Computed values

Ga₂S₃ (I4̄) by r2SCAN+rVV10 → calculated density 3.47 g/cm³, decomposition energy ΔEd (compound minus competing phases) 13 meV atom⁻¹, cohesion energy 3.86 eV/atom [expt.: Ga2S3 (Cc): cohesive energy 3.92 eV per atom (heats of formation); Ga2S3 (monoclinic, wurtzite superstructure, Cc): density 3.77 g/cm³]
PdAg2S (Cmcm) by DFT-r2SCAN → calculated density 8.44 g/cm³, decomposition energy ΔEd (compound minus competing phases) 40 meV atom⁻¹, cohesion energy 3.38 eV/atom, density of states at the Fermi level 0.10 per eV per atom
Tl4Pa5O15 (P4/mmm) by DFT-r2SCAN → G-modulus 47 GPa, elastic modulus (E) 126 GPa
RaO2 (I4/mmm), (001) surface by r2SCAN+rVV10 → surface energy σ 0.49 J/m2
YZr₃N₄ (P6₃mc), (101̄0)-oriented surface by DFT-r2SCAN → workfunction 2.31 eV
CoAlGeO₅ (Cc), (001)-oriented surface, ISPIN = 1 by DFT-r2SCAN (remark: may be polar) → surface energy σ 1.81 J/m2
Cd6SnO8 (Fm-3m) by DFT-HSE06 → formation energy -1.18 eV/atom
Ba2In2O5 (Ima2) by an optimally tuned hybrid with spin-orbit coupling → calculated band gap 2.76 eV [expt.: optical gap 2.94 eV (at an unstated temperature, by diffuse reflectance spectroscopy, on a polycrystal)]
Be₁₁RhSe₁₂ (C2) by r2SCANh → net magnetization 0.00 Bohr magnetons per atom
VReSi₄ (P2₁/m) by DFT-r2SCAN → formation energy -0.41 eV/atom
Zr7RhIn2 (P4/mmm) by DFT-r2SCAN → V/N 21.4 Å^3/atom
W₂O₇ (I4̄), (101)-oriented surface by DFT-r2SCAN → surface energy σ 0.63 J/m2
cubic HfV₂O₇ (Pa3̄) by derived from HSE06, and from the study of self-trapping (r2SCAN, with the carrier's self-interaction removed), with any spin-orbit correction → calculated band gap (including any spin-orbit correction) minus the self-trapped hole level depth 2.80 eV
FePt₄Cd (P4/mmm) by DFT-r2SCAN → bulk modulus 201 GPa
Sr₂ZnO₂Se (R3m) by DFT-r2SCAN → V/N 19.6 Å^3/atom
Ni₂RhP (Cmcm) by DFT-r2SCAN → formation energy -0.48 eV/atom